[MS-PBEl] orthorhombic Zr4N in Cmmm: volume = 19.6 Å^3/atom
[r²SCAN] orthorhombic AlGaPSb in Pmm2: polycrystalline longitudinal elastic wave velocity vl = 5.422 km s⁻¹, polycrystalline transverse sound velocity = 3.143 km s⁻¹, elastic Debye temperature θD = 357.5 K
[r²SCAN] Ca3NSb in P63/mmc: formation energy = -1.23 eV atom⁻¹
[LDA] tetragonal GaIr2Sr2Si in P4mm: volume = 21.8 Å^3/atom
[LDA] VTaCSe2 in P3m1: formation energy = -0.80 eV atom⁻¹
[HSE06] monoclinic ordered Ga0.25In0.75As in P2/m, 3 GPa: calculated E_gap = 0.00 eV; vs measured: Ga0.25In0.75As (alloy, F-43m) at ambient pressure: band gap 0.57 eV (13 K, photoluminescence)
[PBEsol+DMFT] rhombohedral GaCo3Sc2 in R-3m, -0.5% strain applied along the [1-100] axis: largest lasting magnetic moment of any d shell in the paramagnetic regime = 0.290 Bohr magnetons, largest instantaneous d-shell magnetic moment = 1.451 Bohr magnetons, quasiparticle mass enhancement factor m*/mb = 1.418
[HISS] monoclinic AlZnNi3Ca in P2/m, -0.5% strain applied along the [100] axis: calculated E_gap = 0.00 eV
[PBEsol] In2GaAs3 in I-4m2: formation energy = -0.22 eV atom⁻¹
[LDA] rhombohedral GaInB2N4 in R3m: effective mass of electrons = 0.36 mₑ
[PET-OMat-S (machine-learned potential)] Nb5Hf in C2/m, -1% uniaxial strain along [100]: volume = 18.9 Å^3/atom
[HISS] tetragonal NbLaO4 in I4_1/a: calculated min. direct gap = 6.812 eV; vs measured: NbLaO4 (monoclinic fergusonite, C2/c): band gap 4.35 eV (powder, UV-vis diffuse reflectance)
[r²SCAN] hexagonal MgCN2 in P6_3/mmc, 3 GPa: calculated min. direct gap = 4.526 eV
[r²SCAN] monoclinic SnLi2Na2O4 in C2/m, -1.5% strain applied along the [100] axis: volume = 11.6 Å^3/atom
[HSE06] spinel Mg2GeO4: calculated min. direct gap = 5.235 eV; vs measured: Mg2GeO4 (spinel, Fd-3m): optical gap 5.1 eV (film, spectroscopic ellipsometry)
[rVV10] monoclinic In2CaCl4 in C2/m: formation energy = -1.71 eV atom⁻¹
[HSE06+BSE] orthorhombic ordered Mg0.5Zn0.5O in Pmmn: refractive index at λ = 589 nm from the Bethe–Salpeter equation = 1.979
[r²SCAN] tetragonal Sb4BNAs4 in I-4: formation energy = 0.27 eV atom⁻¹
[TASK] monoclinic Be2Ge2P3Sb in C2: calculated E_gap = 0.83 eV
[rVV10] monoclinic AgGeSeS2 in C2/m, -1.5% equibiaxial strain in (001): average DOS within approximately ±0.2 eV of the Fermi level = 0.563 states/eV per atom, strain energy = 1.673 meV per atom, average in-plane stress (tensile positive) = -0.736 GPa
[r²SCAN] rhombohedral Al2Ga3AsSb4 in R3m, -1.6% strain applied along the [0001] axis: lattice constant a = 4.304 Å, lattice constant c = 51.69 Å, calculated density = 4.956 g/cm^3, nearest-neighbor distance averaged over all atoms = 2.591 Å, shortest As–neighbor distance in the first coordination shell = 2.440 Å, longest As–neighbour distance in the first coordination sphere = 2.580 Å
[TASK] CoAgCu3 in R3m: average DOS within approximately ±0.2 eV of the Fermi level = 0.407 states/eV per atom, DOS spin polarization near EF = -36.53 %, highest spin moment of any atom = 2.014 Bohr magnetons
[PET-OMat-S (machine-learned potential)] CaMgYZn in P4mm (remark: doubtful: it relaxed to a cell whose proportions differ from the given one's by over 8%): bulk modulus B = 35 GPa
[Stillinger-Weber (force field)] Hg4STe2Se in Cm: volume = 29.9 Å^3/atom
[optB86b-vdW] orthorhombic Be2Cd2S3Se in Amm2, 10 GPa: volume = 17.9 Å^3/atom
[PBEsol+DMFT] Ta3NbAs4O4 in P1: largest lasting magnetic moment of any d shell in the paramagnetic regime = 0.136 Bohr magnetons, largest instantaneous d-shell magnetic moment = 1.617 Bohr magnetons, quasiparticle mass enhancement factor m*/mb = 1.037
[r²SCAN] trigonal ordered Ge0.6875Si0.3125 in P3m1: calculated min. direct gap = 0.583 eV
[EV93] triclinic Zn4Si3GeN8 in P1, 6 GPa: calculated min. direct gap = 3.621 eV
[PBEsol] tetragonal BeGeSb2 in I-42d: volume = 25.0 Å^3/atom
[HSE06] MgZn3Se2Te2 in Pm: mean distance d_avg of the 4 nearest atoms from the Mg site = 2.642 Å
[r²SCAN] tetragonal SnAlMg4 in P4/mmm: formation energy = -0.05 eV atom⁻¹
[PET-OMat-S (machine-learned potential)] tetragonal Zn2Cu3Mo in P4/mmm: GH = 44.27 GPa, Young's modulus (Voigt–Reuss–Hill average) = 119.7 GPa, C11 = 207.3 GPa, C12 = 85.12 GPa, C13 = 123.0 GPa, C33 = 145.9 GPa